DFT results

PBE run on WMoNbO9 (P4mm, No. 99) finished: DOS within ~0.4 eV of EF = 0.326 states/eV per atom
PBE run on zirconium disilicide (ZrSi2) (I4/mmm, No. 139) finished: atomic volume = 17 Å^3/atom; vs experiment: ZrSi2 (Cmcm): volume 16.71 Å³/atom (diffraction)
PBE run on bcc elemental iron finished: DOS within ~0.2 eV of EF = 0.961 states/eV per atom, average vF = 3.972 10⁵ m/s, spin polarization ratio near the Fermi energy = 47.89 %, max. atomic spin moment ms = 2.204 μ_B; vs experiment: ordered moment 2.22 μB (bcc, for Fe, polarised neutron diffraction)
PBE0 run on InS (P63/mmc), on the lattice of InSe finished: theoretical energy gap = 1.9 eV; vs experiment: unstrained InS (β, orthorhombic, Pnnm): band gap 2.07 eV (indirect)
r2SCAN run on eitelite Na2MgC2O6, at a pressure of 5 GPa (remark: doubtful) finished: hole effective mass (harmonic mean over directions) = 6.012 m0
PBE+D3 run on rutile-type silicon(IV) oxide, at a pressure of 6 GPa finished: atomic volume = 8 Å^3/atom; vs experiment: SiO2 (P42/mnm) at ambient pressure: volume 7.75 Å³/atom (diffraction)
revPBE run on HfCo3P2 (P6/mmm, No. 191) finished: magnetic moment = 0.2 μ_B/atom
PW91 run on Co5Pd3 (P-6m2, No. 187) finished: DOS within ~0.2 eV of EF = 1.055 states/eV per atom, spin polarization ratio near the Fermi energy = -58.60 %, max. atomic spin moment ms = 1.849 μ_B
PET-OMAD-S (machine-learned potential) run on CSi2N4 (P21/m, No. 11) finished: incompressibility = 261 GPa
PBEsol run on Cu5NiSn2 (Amm2, No. 38) finished: atomic volume = 14 Å^3/atom
PBE run on MgZn2O3 (Imm2, No. 44) finished: theoretical lowest direct band-gap energy E_dir = 1.419 eV; vs experiment: MgZn2O3 (alloy, P63mc): band gap 3.99 eV (film, optical transmission)
PBE run on Co3NiSi8 (C2/m, No. 12), under biaxial strain of +0.8% in the (100) plane finished: unit-cell parameter a = 12.54 Å, unit cell dimension b = 3.825 Å, c-axis lattice parameter = 6.622 Å, ρ_calc = 4.890 g/cc, average nearest-neighbor distance ⟨dNN⟩ = 2.317 Å, shortest Co–neighbor distance in the first coordination shell = 2.304 Å
PBE run on KLaHf2O6 (Amm2, No. 38) finished: hole effective mass (harmonic mean over directions) = 1.295 m0
PBEsol run on Hf4AgCu (C2/m, No. 12), uniaxial strain ε = -3% along [001] finished: distance from copper to the furthest atom in its first coordination sphere = 3.170 Å, average transverse strain = 1.046 %
PBE run on titanium monosilicide (TiSi) (F-43m, No. 216), at a pressure of 12 GPa finished: atomic volume = 21 Å^3/atom
PBE run on Sn2CGe (P3m1, No. 156) finished: incompressibility = 62 GPa